Calculated properties

Crystal	Symmetry	Case	Functional	Remark	Result	experiment
Li2H4O2BrI	#25	+1% strain along the [001] axis, no transverse cell relaxation	HSE06 hybrid DFT	-	calculated direct band gap 4.873 eV	-
CdZn4S5	R3m	-	HSE06 hybrid DFT	-	calculated direct band gap 2.743 eV	CdZn4S5 (alloy, F-43m): band gap = 3.25 eV (film, 190 nm, optical absorption)
1:2 ordered perovskite barium calcium tantalate	-	-	HSE06 hybrid DFT	-	calculated direct band gap 4.989 eV	-
CdPbSeTe	#156	-	DFT (PBEsol)	-	calculated direct band gap 1.030 eV	-
K2CdZrO4	#82	-	AK13	-	calculated direct band gap 5.309 eV	-
ordered Ga0.4Al0.6P0.6Sb0.4	#160	-	v2-sregTM	doubtful: the gap is so narrow that the bands may be crossed or inverted	calculated direct band gap 0.092 eV	-
Li2PbGeSe4	#121	-	LDA (VWN)	-	calculated direct band gap 1.553 eV	-
aluminium niobate	#216	-	HSE06 hybrid DFT	-	calculated direct band gap 6.622 eV; polycrystalline shear modulus in the Voigt-Reuss-Hill approximation 22.95 GPa; E_Hill 64.07 GPa; C11 122.0 GPa; C12 93.06 GPa; C44 31.25 GPa	-